Calculated properties

## CaV4S8 (space group F-43m, cubic)
r²SCAN results
mean atomic volume: 19.8 Å³/atom

## Fe5Pt (space group Cmmm, orthorhombic)
r²SCAN results
mean atomic volume: 12.5 Å³/atom

## Er3AlC (space group Pm-3m)
r²SCAN results
mean atomic volume: 22.2 Å³/atom

## HfCoGe (space group Pnma, orthorhombic)
r²SCAN results
mean atomic volume: 15.1 Å³/atom

## hexagonal Na3P (space group P63/mmc)
r²SCAN results
mean atomic volume: 23.1 Å³/atom
experiment: volume 23.32 Å³/atom (165 K, diffraction)

## Li2CuCoO4 (space group Imma, orthorhombic)
r²SCAN results
mean atomic volume: 8.2 Å³/atom

## Nb6RhPd (space group P4/mmm, tetragonal)
r²SCAN results
mean atomic volume: 16.9 Å³/atom

## AgCd7 (space group Fm-3m)
r²SCAN results
mean atomic volume: 20.8 Å³/atom